Simulation summary

cubic VMg3Se4 [P-43m, No. 215]; PBEsol; magnetic moment 0.38 μB/atom
orthorhombic HfO2 [Pbcn, No. 60]; r2SCAN; formation energy -3.78 eV atom⁻¹ [lab value: HfO2 (phase not stated): formation enthalpy = -1113.7 kJ/mol, or -3.8476 eV/atom]
orthorhombic CsMgAgSe2 [Cmme, No. 67]; r2SCAN; one-third of the trace of the high-frequency dielectric tensor 4.441; polarization-averaged long-wavelength refractive index 2.107
CdHg2MgTe4 [I-4]; MACE-MPA-0 (machine-learned potential) (remark: without LO-TO splitting); maximum zone-center phonon frequency (no LO-TO splitting) 221 cm-1
tetragonal SrMgPdGe2 [I-4m2, No. 119], +4.5% shear, axes [100] and [001]; HSE06; softest optical mode frequency at q = 0 (negative if unstable) 86.03 cm-1
rhombohedral BaLa2SnO6 [R3, No. 146]; HSE06; computed electronic band gap 4.78 eV
trigonal Cr2MoVN4 [P3m1, No. 156]; r2SCAN; V/N 8.7 Å³/atom
rhombohedral SrCaPt3Zn [R3m, No. 160], [1-100] axis strained uniaxially by -1.5%; PBEsol; density of states within about 0.2 eV of the Fermi energy 0.290 states/eV per atom; ΔE vs. the undeformed cell 2.322 meV per atom; uniaxial stress (tension positive) -2.667 GPa
monoclinic Rb2HfCl2I4 [C2/m, No. 12], uniaxial [100] strain of +1%, laterally clamped; PBEsol (remark: without LO-TO splitting); maximum zone-center phonon frequency (no LO-TO splitting) 289 cm-1
AlN, +3.38% shear, axes [0001] and [11-20]; r²SCAN+D3(BJ); static dielectric constant κ 8.1 [lab value: unstrained AlN (P63mc): static permittivity = 8.9]
monoclinic Co2PdNi2 [C2/m, No. 12]; EAM (force field); V/N 11.9 Å³/atom
orthorhombic NbGe2 [Fddd, No. 70]; r2SCAN; density 8.081 g/cm³; mean nearest-neighbour distance 2.623 Å; lattice constant a 4.989 Å; length of lattice vector b 8.845 Å; c 8.872 Å; average nearest-neighbor distance at the 14-coordinate Nb site 2.978 Å [lab value: NbGe2 (CrSi2 type, P6222): density = 8.295 g/cm³ (X-ray density)]
ilmenite-type NaNbO3; DD-RSH-CAM; computed direct gap Eg,dir 7.308 eV [lab value: NaNbO3 (Pbcm): smallest direct gap = 4.45 eV (295 K, spectroscopic ellipsometry)]
tetragonal CaTiPt2Sn [I-4m2, No. 119]; PBEsol; density of states within about 0.2 eV of the Fermi energy 0.747 states/eV per atom
YHfNi4Ga2 [P-6m2]; HSE06; computed electronic band gap 0.00 eV
monoclinic Ba2MgIn3 [Cm, No. 8], under biaxial strain of +0.75% in the (001) plane; r2SCAN (remark: doubtful: two programs disagree under PBEsol); maximum first-shell bond length around barium 4.431 Å
K2Ba2BiSb [P-4m2], -0.75% biaxial strain in the (100) plane; PBEsol (remark: without LO-TO splitting); maximum zone-center phonon frequency (no LO-TO splitting) 128 cm-1
trigonal Sc3InAl2N6 [P-3m1, No. 164]; r2SCAN; conduction-band effective mass 0.50 m_e
Ru, [0001] axis strained uniaxially by -1.5%; HSE06 (remark: without LO-TO splitting); maximum zone-center phonon frequency (no LO-TO splitting) 281 cm-1
HgSnZn2Te4 [I-4]; BEEF-vdW; V/N 36.3 Å³/atom
chalcopyrite AgTlSe2 [I-42d, No. 122], under biaxial strain of -1.5% in the (100) plane; PET-OMAD-S (machine-learned potential); softest optical mode frequency at q = 0 (negative if unstable) 26.59 cm-1
Ni6BSn2 [Fm-3m]; PET-OMat-S (machine-learned potential); polycrystalline shear modulus in the Voigt-Reuss-Hill approximation 46.71 GPa; Hill Young's modulus EH 128.3 GPa; c11 226.6 GPa; c12 138.9 GPa; c44 48.73 GPa; Poisson's ratio νH in the Hill approximation 0.373
monoclinic ZrNbSi2 [P2_1/m, No. 11]; HISS; V/N 16.1 Å³/atom
InGa2AlN2P2 [Pm]; PET-MAD-S 1.6 (machine-learned potential); formation energy -0.39 eV atom⁻¹
rhombohedral InGa5TlSb7 [R3m, No. 160]; GAM; formation energy -0.09 eV atom⁻¹
orthorhombic ZrMo2Si6 [C222, No. 21]; PET-MAD-S 1.6 (machine-learned potential); V/N 14.2 Å³/atom
cubic V3Pb [Pm-3n, No. 223], lattice parameters set to V3Pt values; r2SCAN; mean nearest-neighbour distance 2.462 Å; average nearest-neighbor distance at the 12-coordinate Pb site 2.674 Å
Ti6PtAu [Pm-3], on the lattice of Ti6PtIn; rSCAN; density of states within about 0.2 eV of the Fermi energy 1.120 states/eV per atom
orthorhombic MgSnAsP [I2_12_12_1, No. 24], lattice parameters set to MgGeAsP values; DD-RSH-CAM; computed electronic band gap 1.80 eV
orthorhombic FrK3F4 [Cmmm, No. 65]; rMGGAC; computed direct gap Eg,dir 6.469 eV
monoclinic IrTeS2 [C2/m, No. 12]; r2SCAN; V/N 21.5 Å³/atom
tetragonal LaYBi [P4/nmm, No. 129]; r²SCAN+SOC; density of states within about 0.4 eV of the Fermi energy 0.891 states/eV per atom